DFT results

* Si2N2O in Cmc21, (010) surface, 5.5 Å film: PBE0@PBE calculated minimum direct energy gap 4.902 eV
* BaNa2S2 in P-3m1, (11-20) surface, 11.4 Å film: HSE06@PBE calculated minimum direct energy gap 3.357 eV
* SnSb₂Te₄ in R3̄m, 2D form, 1L nanosheet: HSE03 calculated minimum direct energy gap 0.999 eV
* Ga2PAs in P3m1: HSE06@PBE calculated minimum direct energy gap 1.618 eV [expt.: GaP0.5As0.5 (alloy, F-43m): smallest direct gap 2.04 eV (polycrystal, 1e+17 carriers per cm³, 300 K, electroreflectance)]
* InN, (101̄0) slab, d_slab = 9.3 Å: HSE06 calculated minimum direct energy gap 0.968 eV [expt.: bulk InN (P63mc): band gap 0.7 eV (300 K, direct)]
* α-cristobalite SiO2 in P41212, (100) surface, 7.6 Å film: HSE06@PBE calculated minimum direct energy gap 7.569 eV [expt.: bulk SiO2 (P42/mnm): optical gap 8.75 eV (single crystal, 290 K, optical absorption threshold)]
* B1 PbS, (001) slab, d_slab = 14.9 Å: HSE06 calculated minimum direct energy gap 1.366 eV [expt.: bulk PbS (rocksalt, Fm-3m): smallest direct gap 0.41 eV (300 K)]
* WMoS4 in Pmmn, sheet, 1 layer: LDA calculated minimum direct energy gap 1.751 eV [expt.: bulk WMoS4 (alloy, P63/mmc): smallest direct gap 1.85 eV (photoluminescence)]
* SnGe₂Se₃ in P3m1, (112̄0) slab, d_slab = 6.0 Å: PBE calculated minimum direct energy gap 0.724 eV
* ordered In₀.₇₅Al₀.₂₅N in P3m1, (112̄0) slab, d_slab = 3.4 Å: HSE06@PBE calculated minimum direct energy gap 2.398 eV
* wurtzite GaAs in P6₃mc, (112̄0) slab, d_slab = 8.0 Å: HSE06@PBE calculated minimum direct energy gap 2.177 eV [expt.: bulk GaAs (F-43m): band gap 1.43 eV (bulk)]
* Al2NP in P3m1, (11-20) surface, 3.5 Å film: PW91 calculated minimum direct energy gap 2.683 eV
* YZnAsO in P4/nmm: HSE06@PBE calculated minimum direct energy gap 1.925 eV [expt.: band gap 1.9 eV (optical)]
* SnPt₂S₆ in C2/m, 2D form, 2-layer: HSE06@PBE calculated minimum direct energy gap 2.351 eV
* FeSi-type RuSi: PBE calculated minimum direct energy gap 0.318 eV [expt.: band gap 0.31 eV (activated resistivity)]
* ordered Sn₀.₂Ge₀.₈S₀.₂Te₀.₈ in R3m, (112̄0) slab, d_slab = 8.4 Å: HSE06 calculated minimum direct energy gap 1.162 eV